First-principles data

Formula	Space group	Case	measured	Theory	Result
Fe₅Ge	P-3m1	-	-	r²SCAN+DMFT at 600 K with a fixed double counting	sensitivity of the electrical resistivity to a factor-of-ten decrease in the assumed scattering rate 6 %; DMFT-calculated S²/ρ in the PM phase at 600 K 0.0 μW/(cm K²); paramagnetic DMFT electronic thermal conductivity at 600 K 10.8 W/m·K
CCTO (CaCu₃Ti₄O₁₂)	Im-3	-	Young's modulus 256 GPa (powder, instrumented indentation)	DFT (r2SCAN)	modulus of rigidity 123 GPa; Young's modulus E 312 GPa
ordered AgIn₀.₅Ga₀.₅Te₂	I-4	temperature: 300	-	Boltzmann equation in PET-OMAD, on a structure that the potential relaxed and DFT didn't	coherence fraction κ_C/κ_L at 300 K (MLIP, BTE) 4.26 %; 4ph share of the total scattering rate of heat-carrying phonons at 300 K (phonon BTE with an ML potential) 24.7 %; MFP below which phonons contribute 50% of κ_lat at 300 K (ML potential, BTE) 88.5 nm; aa component of the lattice thermal conductivity tensor at 300 K (phonon Boltzmann equation, ML interatomic potential) 1.95 W/m·K; lattice thermal conductivity along the b axis at 300 K from the Boltzmann transport equation with a machine-learning potential 1.95 W/m·K; lattice thermal conductivity κ_L in the c direction at 300 K from the phonon BTE with a machine learning interatomic potential 1.78 W/m·K
Sr6Nb2O11	P1	-	-	r²SCANh	formation energy from the elements -3.15 eV per atom
Cd₃Te₂Se	Imm2	temperature: 600, bands: hse06, carriers: holes, doping: 19	-	perturbation theory (r²SCAN)	optical dielectric constant (AMSET input) 7.2
Hf8ON2	C2/m	-	-	DFT (r2SCAN)	density 13.32 g/cm^3; decomposition energy (negative if stable) 28 meV atom⁻¹; cohesion energy 7.08 eV per atom; total density of states (TDOS) at E_F 0.43 per eV per atom
La₃BaTe₄	R-3m	-	-	r²SCAN+rVV10	width of the hyperbolic energy window 0.00 eV; CIE 1976 a,b chroma 16; L* 42; CIELAB red–green component 15; b* color value (+ yellow, − blue) -6; lowest of the three principal plasma energies 2.59 eV
TiW3	Immm	-	-	DFT (r2SCAN)	modulus of rigidity 94 GPa; Young's modulus E 252 GPa
Sc₅Si₃	P6₃/mcm	-	formation enthalpy -719.1 kJ/mol, or -0.9316 eV/atom (solute-solvent drop calorimetry at 1473 K)	DFT (r2SCAN)	formation energy from the elements -0.81 eV per atom
cadmium indium selenide (CdIn₂Se₄)	P-3m1	(0001)-oriented surface	-	r²SCAN+rVV10	surface formation energy 0.13 J m⁻²
Cu₂GeTeSe₂	Cmc2₁	-	-	r²SCAN+rVV10	modulus of rigidity 29 GPa; Young's modulus E 75 GPa
TlCdSr	C2/m	-	-	phonons alone in r²SCAN, at 300 K	r2SCAN electron mean free path at 300 K 6.4 nm
ordered Ba₀.₂₅Sr₀.₇₅TiO₃	P4/mmm	-	-	r²SCAN+rVV10	net magnetization 0.00 μ_B/atom
ZnCd₂O₃	Imm2	-	-	DFT (r2SCAN)	high-frequency dielectric constant ε_∞ (r2SCAN) 7.31
half-Heusler SnNiTh	-	-	volume 23.31 Å³/atom (diffraction)	DFT (r2SCAN)	V/N 23.6 Å³/atom
Y2Ni4ZnSi3	P-4m2	(100) surface, no spin	-	DFT (r2SCAN)	surface formation energy 1.76 J m⁻²